First-principles data

| crystal | space group | theory | result | observed |
|---|---|---|---|---|
| NaBeTiCl₇ | C2/m | r2SCAN+U | magnetization M 0.00 μ_B/atom | - |
| KClO4 | Cmcm | DFT (PBE) | mean atomic volume 18.7 A^3/atom | KClO4 (Pnma): volume = 14.80 Å³/atom (120 K, diffraction) |